DFT results

Q: What does DFT-HSE06 give for Pt$_5$Pd$_2$Zn (I4/mmm, #139) (+2.4% biaxial strain in the (100) plane)?
A: The mean density of states in a window of roughly ±0.2 eV centred on E$_F$ is 0.621 states/eV per atom.

Task: estimate the MS1 result for ordered In$_{0.25}$Al$_{0.75}$P$_{0.5}$As$_{0.5}$ (Cmm2, #35).
Answer: cell volume per atom 23.1 A^3/atom

Q: What does DFT-HSE06 give for InAs (P-6m2) (remark: doubtful)?
A: The mean magnitude of the group velocity on the Fermi surface is 11.96 10⁵ m/s.

Q: What does PET-OMat-S (machine-learned potential) give for B3NP2 (P3m1)?
A: The enthalpy of formation is -0.27 eV atom⁻¹.

Q: What does rVV10 give for C$_3$I$_3$P$_3$ (R$\bar{3}$c, #167) (at 3 GPa)?
A: The m$_e$* is 0.51 m₀.

Task: estimate the DFT-PBEsol result for Ta$_4$NbFe (C2/m, #12).
Answer: cell volume per atom 16.3 A^3/atom

Task: estimate the rev-vdW-DF2 result for Sn2Zr2S7Se (P3m1).
Answer: enthalpy of formation -1.07 eV atom⁻¹

Task: estimate the DFT-r2SCAN result for AuP$_3$O$_8$ (C2/m, #12).
Answer: computed lowest direct band-gap energy E$_{dir}$ 3.633 eV

Q: What does DFT (LDA) give for Fe$_3$Pd (Immm, #71) (remark: doubtful: it includes the strain energy of another functional's geometry)?
A: The enthalpy of formation is 0.12 eV atom⁻¹.

Q: What does B1WC give for In2Ti2O7 (C2/m) (+2% biaxial strain in the (001) plane, other dimensions held)?
A: The computed lowest direct band-gap energy E$_{dir}$ is 4.366 eV.

Task: estimate the DFT-r2SCAN result for Li5MnPt6 (Immm) (spins ferromagnetic).
Answer: computed E$_{gap}$ 0.00 eV

Task: estimate the HSE06+D3(BJ) result for SnPt$_2$SSe$_5$ (Cm, #8) (on the lattice of TiPt2SSe5).
Answer: computed lowest direct band-gap energy E$_{dir}$ 1.538 eV

Q: What does DFT-PBEsol give for SrPb$_5$Se$_6$ (C2/m, #12)?
A: The cell volume per atom is 28.7 A^3/atom.

Q: What does DFT-r2SCAN give for La$_4$SeS$_4$ (C2/m, #12)?
A: The mean density of states in a window of roughly ±0.2 eV centred on E$_F$ is 0.474 states/eV per atom.

Q: What does BEEF-vdW give for Mg$_2$Al$_2$ZnS$_6$ (C2/m, #12) (remark: doubtful)?
A: The m$_e$* is 0.44 m₀.

Q: What does rVV10 give for Fe$_2$Sb$_3$ (R$\bar{3}$c, #167) (remark: doubtful; without LO-TO splitting)?
A: The ω$_{max}$(Γ) is 247 cm^-1.

Q: What does vdW-DF-C09 give for BaAg$_2$SiS$_3$Se (Cmc2$_1$, #36) (remark: doubtful: it includes the strain energy of another functional's geometry)?
A: The enthalpy of formation is -1.00 eV atom⁻¹.

Q: What does LAK give for PbSiN$_2$ (I$\bar{4}$2d, #122)?
A: The cell volume per atom is 13.9 A^3/atom.

Q: What does DFT-HSE06 give for MnPb$_2$ (I4/mcm, #140) (remark: not the ground state)?
A: The mean density of states in a window of roughly ±0.4 eV centred on E$_F$ is 0.442 states/eV per atom, the spin polarisation in the vicinity of the Fermi level is -20.17 % and the maximum spin magnetic moment on a single atom is 4.244 μB.

Q: What does DFT-r2SCAN give for pyrochlore Lu$_2$V$_2$O$_7$ (at 8 GPa)?
A: The spin polarisation in the vicinity of the Fermi level is 99.97 % and the maximum spin magnetic moment on a single atom is 1.002 μB.
Experimentally, Lu2V2O7 (Fd-3m) at ambient pressure has an ordered moment of 0.97 μB (powder, for V, 5 K, SQUID saturation moment per V).

Q: What does DFT-r2SCAN give for In$_5$BN$_5$P (Cm, #8)?
A: The cell volume per atom is 15.4 A^3/atom.

Task: estimate the SevenNet-0 (machine-learned potential) result for ordered K$_{0.25}$Cs$_{0.75}$I (Cmmm, #65).
Answer: K$_0$ 10 GPa

Q: What does SevenNet-l3i5 (machine-learned potential) give for IrNiFe2Ag3 (Cm)?
A: The VRH shear modulus G is 34.25 GPa, the Young's modulus (Voigt–Reuss–Hill average) is 95.03 GPa, the ν$_H$ is 0.388, the speed of sound (longitudinal, polycrystalline) is 4.132 km s⁻¹, the transverse elastic wave velocity in the polycrystal is 1.770 km s⁻¹ and the Debye temperature from elastic wave velocities is 242.1 K.

Q: What does DFT-r2SCAN give for In$_2$B$_3$N$_5$ (I$\bar{4}$m2, #119) (at 4 GPa) (remark: doubtful)?
A: The hole effective mass m$_h$* harmonically averaged over directions is 0.515 m₀.

Q: What does revTPSS give for HfV3O8 (C2/m)?
A: The total magnetic moment per atom is 0.25 Bohr magnetons per atom.

Q: What does DFT-PBEsol give for Ti5Co2 (C2/c)?
A: The cell volume per atom is 14.8 A^3/atom.

Q: What does PET-OMat-S (machine-learned potential) give for FeCoPd$_4$ (P2$_1$/m, #11) (remark: without LO-TO splitting)?
A: The ω$_{max}$(Γ) is 223 cm^-1.

Task: estimate the DFT-r2SCAN result for Ca2Au5Al2 (P4/mmm) (remark: doubtful).
Answer: mean density of states in a window of roughly ±0.2 eV centred on E$_F$ 0.394 states/eV per atom

Q: What does LDA+SOC give for beta-Cr$_2$N (P$\bar{3}$1m, #162)?
A: The mean density of states in a window of roughly ±0.2 eV centred on E$_F$ is 1.049 states/eV per atom.

Q: What does PET-MAD-S 1.6 (machine-learned potential) give for HfRh$_6$Au$_2$ (Immm, #71) (remark: without LO-TO splitting)?
A: The ω$_{max}$(Γ) is 203 cm^-1.

Task: estimate the rMS-RPBEl result for Ta3WSe8 (R-3m) (remark: doubtful: it includes the strain energy of another functional's geometry).
Answer: enthalpy of formation -0.55 eV atom⁻¹

Q: What does DFT-PBEsol give for L12 Fe$_3$Ga (Pm$\bar{3}$m, #221)?
A: The second-order elastic constant C$_{12}$ is 174.0 GPa, the second-order elastic constant C$_{44}$ is 134.7 GPa, the maximum spin magnetic moment on a single atom is 2.309 μB and the ν$_H$ is 0.341.
When Fe3Ga (Fm-3m) is measured, the ordered moment is 2.18 μB (for Fe, 298 K, site D).